NaLiCa2Br6 (R3) by r2SCAN → theoretical band gap 5.47 eV
AlAs3Ga2 (I-4m2, no. 119) by GW (G₀W₀@PBE) → theoretical band gap 1.72 eV
Al4As8B3Ga (Cm, no. 8) by HSE06@PBE → theoretical band gap 1.22 eV
ordered Cu2Zn0.5Cd0.5GeSSe3 (Cm, no. 8), P = 1.5 GPa by HSE06 → theoretical band gap 1.15 eV
C4H12I4N2 (P-1) by evGW0@r2SCAN → theoretical band gap 4.14 eV
IrRhV2 (Cmmm, no. 65), +5.4% shear deformation between [100] and [001] by r2SCAN+SOC → theoretical band gap 0.00 eV
carbon disulfide (Pbcn, no. 60) by HSE06+D3 → theoretical band gap 4.08 eV
In7NAs6 (R3m), +0.8% biaxial strain in the (0001) plane by HSE06 → theoretical band gap 0.00 eV
ordered Cd0.75Zn0.25Se0.625Te0.375 (P3m1, no. 156), +0.75% shear deformation between [0001] and [1-100] by HSE06 → theoretical band gap 0.92 eV
Rb2AgBiBr6 (Fm-3m), -2% uniaxial strain along [111] by HSE06@PBE → theoretical band gap 2.08 eV
Au2GdLi (Fm-3m, no. 225) by r2SCAN+SOC → theoretical band gap 0.00 eV
ordered Cu2Al0.5In0.5S3 (Cm, no. 8), -1% uniaxial strain parallel to [001] by HSE06 → theoretical band gap 0.00 eV
AsC2CdZr4 (P-6m2, no. 187) by vdW-DF3-opt2 → theoretical band gap 0.00 eV
LiTiPtGa (F-43m), on the lattice of LiZrPtGa by HSE12s → theoretical band gap 1.25 eV
AlO6ScZn3 (R3m, no. 160) by HSE06 → theoretical band gap 3.88 eV
B2Ni3Y (P6/mmm, no. 191) by r2SCAN → theoretical band gap 0.00 eV
21H-silicon carbide (P3m1, no. 156), +3% biaxial strain parallel to (0001), zero out-of-plane strain by HSE06 → theoretical band gap 2.36 eV; vs experiment: unstrained SiC (phase not stated): band gap 3.26 eV
Zr2NiGeSi (C2/m), +2.4% biaxial strain in the (001) plane, other dimensions held by HISS → theoretical band gap 0.00 eV
C7H5IO2 (P21, no. 4), P = 4.5 GPa by HSE06+D3(BJ) → theoretical band gap 2.52 eV
xenon (Im-3m, no. 229) by evGW0@r2SCAN → theoretical band gap 10.16 eV; vs experiment: Xe (Fm-3m): band gap 9.33 eV (limit of the j=3/2 exciton series)
S3SeWZr (Pm, no. 6), +4.5% uniaxial strain parallel to [001] by HSE06 → theoretical band gap 0.00 eV
AsFBr2 (Cm) by HSE06+D3(BJ) (remark: doubtful: it relaxed to a cell whose proportions differ from the given one's by over 8%) → theoretical band gap 4.26 eV
Al5GaP6 (P31m, no. 157), +0.5% uniaxial strain parallel to [11-20] by AM05 → theoretical band gap 1.64 eV
NbO9TaZn4 (P3c1, no. 158) by PBEsol → theoretical band gap 2.75 eV